Crystal, Space group, Case, Functional, Result, expt.
chalcopyrite CuGaTe2, "I-42d, no. 122", -, DFT (PBEsol), ρ_calc 6.017 g cm⁻³; average nearest-neighbor distance 2.568 angstrom; cell parameter a 5.988 angstrom; lattice constant c 11.96 angstrom; avg. distance from Ga to its 4 NNs 2.642 angstrom, "density 5.95 g/cm³ (chalcopyrite, 298 K), a = 6 Å (chalcopyrite, 300 K)"
BMn2, "I4/mcm, no. 140", -, DFT (PBEsol), ρ_calc 7.856 g cm⁻³; average nearest-neighbor distance 2.106 angstrom; cell parameter a 5.012 angstrom; lattice constant c 4.062 angstrom; mean bond length between the Mn site and its 15 nearest neighbours 2.442 angstrom, "density 7.2 g/cm³ (tetragonal, 298 K), a = 5.15, c = 4.21 Å (CuAl2 type (C16))"
CsCl-type MgPd, "Pm-3m, no. 221", -, DFT (PBEsol), ρ_calc 6.979 g cm⁻³; average nearest-neighbor distance 2.724 angstrom; cell parameter a 3.145 angstrom; mean bond length between the Mg site and its 8 nearest neighbours 2.724 angstrom, a = 3.12 Å (diffraction)
InAlSi, F-43m, -, DFT (PBEsol), ρ_calc 4.360 g cm⁻³; average nearest-neighbor distance 2.760 angstrom; cell parameter a 6.373 angstrom; mean bond length between the In site and its 4 nearest neighbours 2.760 angstrom, -
NbW, "Pm-3m, no. 221", superlattice with a 1 + 1 repeat, DFT (PBEsol), ρ_calc 13.96 g cm⁻³; average nearest-neighbor distance 2.776 angstrom; cell parameter a 3.205 angstrom; avg. distance from Nb to its 8 NNs 2.776 angstrom; avg. distance from W to its 8 NNs 2.776 angstrom, -
B3 BeSe, -, -0.75% (001) biaxial strain, DFT (PBEsol), ρ_calc 4.384 g cm⁻³; average nearest-neighbor distance 2.212 angstrom; min. Se–1NN distance 2.212 angstrom; maximum first-shell Se–neighbour separation r_max 2.212 angstrom; out-of-plane strain ε⊥ for the (001) orientation 0.615 %, "unstrained BeSe (sphalerite, F-43m): density 4.315 g/cm³"
CsCl-type CaPd, "Pm-3m, no. 221", -, DFT (PBEsol), ρ_calc 5.817 g cm⁻³; average nearest-neighbor distance 3.006 angstrom; cell parameter a 3.471 angstrom; mean bond length between the Ca site and its 8 nearest neighbours 3.006 angstrom, a = 3.518 Å (cP2)
Cd3Se4Sn, "P4/mmm, no. 123", -, DFT (PBEsol), ρ_calc 6.883 g cm⁻³; average nearest-neighbor distance 2.806 angstrom; cell parameter a 4.047 angstrom; lattice constant c 11.37 angstrom; mean bond length between the Se site and its 6 nearest neighbours 2.855 angstrom, -